| formula | space group | system | method | remark | result | measured |
|---|---|---|---|---|---|---|
| Fe6CoPt | P4/mmm | -1% uniaxial strain along [110] | EAM (force field) | - | ΔE vs. the undeformed cell 0.467 meV/atom; tension-positive uniaxial stress -1.291 GPa | - |
| BaVGe3O9 | P-6c2 | - | PBE+U | - | lattice parameter a 6.880 Å; length of lattice vector c 10.22 Å | - |
| Cr6CoCu | P-6m2 | - | DFT (PBE) | - | density 7.778 g/cm3; average nearest-neighbor distance ⟨dNN⟩ 2.478 Å; lattice parameter a 5.108 Å; length of lattice vector c 4.104 Å; avg. NN distance at the Cr site (12 neighbors) 2.535 Å | - |
| Hf2ZrNbO8 | Pmm2 | uniaxially strained by +1% along [100] | DFT (PBEsol) | - | theoretical bandgap 0.00 eV | - |
| Ga2TeSe | P63mc | - | DFT-LDA | - | V/N 26.2 Å^3/atom | - |
| PbSnTe2 | Pmma | -0.5% equibiaxial strain in (001) | r2SCAN meta-GGA | doubtful | DOS near EF (about ±0.2 eV) 0.069 states/eV per atom | - |
| quartz (SiO2) | P3121 | - | non-SCC DFTB (tight binding) | - | V/N 12.3 Å^3/atom | volume 12.56 Å³/atom (diffraction) |
| NaFe11O17 | Cm | - | PBE+U | - | maximum site-projected spin moment 4.270 μ_B | - |
| LiBiO3 | R-3c | - | DFT (PBEsol) | without LO-TO splitting | ω_max(Γ) 620 1/cm | - |
| Zn6B2C3O3 | Pmm2 | external pressure of 9 GPa | DFT (PBE) | - | theoretical bandgap 0.00 eV | - |
| SnSi2Ge3 | I-4m2 | -3% biaxial strain in the (001) plane | PET-OMAD-S (machine-learned potential) | - | ΔE vs. the undeformed cell 13.69 meV/atom; average of the two in-plane principal stresses (tension taken as positive) -3.263 GPa | - |
| Pt3Sb | I4/mmm | +0.75% shear deformation between [100] and [001] | PET-OMAD-S (machine-learned potential) | - | ΔE vs. the undeformed cell 0.113 meV/atom; shear component of the stress tensor 0.297 GPa | - |